Computed values

## HfTi₃C₂N₂ (Pmm2)
PET-OMat-S (machine-learned potential) results
atomic volume: 11 A^3/atom

## TiNi2In (Fm-3m), +0.75% biaxial strain in the (001) plane
DFT-LDA results
atomic volume: 13 A^3/atom

## LaPd2In (P63/mmc), at 4 GPa
PET-OMat-S (machine-learned potential) results
atomic volume: 21 A^3/atom
experiment: LaPd2In (P63/mmc) at ambient pressure: volume 21.84 Å³/atom (293 K, diffraction)

## tungsten(IV) sulfide (Pa-3), at 1 GPa
rev-vdW-DF2 results
atomic volume: 17 A^3/atom
experiment: WS2 (R3m) at ambient pressure: volume 17.74 Å³/atom (diffraction)

## NbRuO₄ (Cmmm), +0.5% biaxial strain in the (010) plane
GGA-PBEsol results
atomic volume: 11 A^3/atom

## CoNiSi₄ (P4/mmm)
PET-MAD-S 1.6 (machine-learned potential) results
atomic volume: 13 A^3/atom

## 2H-tungsten(IV) selenide (P6₃/mmc), +2% biaxial strain in the (0001) plane
PBE+D3(BJ) results
atomic volume: 21 A^3/atom
experiment: unstrained WSe2 (P63/mmc): volume 20.26 Å³/atom (diffraction)

## CuPt-ordered Ga2PAs (R3m)
GGA-PBE results
atomic volume: 23 A^3/atom

## famatinite-type Cu₃AsSe₄, +3% uniaxial strain along [100]
PET-MAD-S 1.6 (machine-learned potential) results
atomic volume: 22 A^3/atom

## LiLaRu₂O₆ (P4/mmm), at 5 GPa
PET-OMat-S (machine-learned potential) results
atomic volume: 12 A^3/atom

## VAsCl (P3m1), +2% biaxial strain in the (0001) plane
PBE+D3(BJ) results
atomic volume: 18 A^3/atom

## NbVO₄ (Cmmm), +2.25% biaxial strain in the (001) plane
MACE-MPA-0 (machine-learned potential) results
remark: not the ground state
atomic volume: 12 A^3/atom

## Mn3TeO6 (R-3)
GGA-PBEsol results
remark: not the ground state
atomic volume: 12 A^3/atom
experiment: volume 12.11 Å³/atom (293 K, diffraction)

## W₂S₃Se (Pmn2₁)
GFN1-xTB (tight binding) results
remark: doubtful: it relaxed to a cell whose proportions differ from the given one's by over 8%
atomic volume: 17 A^3/atom

## InGaS₂ (P-6m2)
DFT-LDA results
atomic volume: 23 A^3/atom

## Pt₂SSe₃ (P2₁/m), -1.5% uniaxial strain along [001]
PBE+D3(BJ) results
atomic volume: 19 A^3/atom

## SnSiO₄ (Cmmm), -1.5% biaxial strain in the (100) plane
MACE-MPA-0 (machine-learned potential) results
atomic volume: 10 A^3/atom

## PbCdSe₂ (R3m)
GGA-PBEsol results
atomic volume: 33 A^3/atom

## wurtzite AlP (P63mc)
r2SCAN meta-GGA results
atomic volume: 21 A^3/atom

## LaNdFeO₄ (I4mm)
GGA-PBEsol results
atomic volume: 13 A^3/atom

## bismuth diselenide (C2/m)
GFN1-xTB (tight binding) results
atomic volume: 24 A^3/atom

## h-BN (P63/mmc), +3.6% uniaxial strain along [1-100]
DFT-LDA results
atomic volume: 9 A^3/atom
experiment: unstrained BN (P63/mmc): volume 9.04 Å³/atom (diffraction)

## cadmium germanium diarsenide (Pmm2)
PET-OMAD-S (machine-learned potential) results
atomic volume: 25 A^3/atom

## CaGe2 (P63mc), +2% biaxial strain in the (0001) plane
GGA-PBEsol results
atomic volume: 24 A^3/atom